Calculated properties

[HSE06 hybrid DFT] LaCu2Ga3 [P6/mmm], neutral Cu interstitial, 36-atom cell, from the pure elements (remark: doubtful: it includes the strain energy of another functional's geometry): formation energy E_f = 2.24 eV
[r2SCAN meta-GGA] Cu2Mg2Sr3As4 [P-3m1, no. 164], In replacing Mg, 25% In substitution: cell parameter a = 4.352 Å, c = 15.93 Å, average nearest-neighbor distance at the 4-coordinate dopant site = 2.665 Å, ΔV/V (per-atom volumes) = 1.278 %
[HSE06 hybrid DFT] Au2ZnAt4 [I-42m]: theoretical minimum direct energy gap = 1.005 eV
[N12] orthorhombic gadolinium fluoride (remark: doubtful: it includes the strain energy of another functional's geometry): formation energy from the elements = -4.14 eV per atom [experiment: formation enthalpy -1699 kJ/mol (298.15 K, calorimetry)]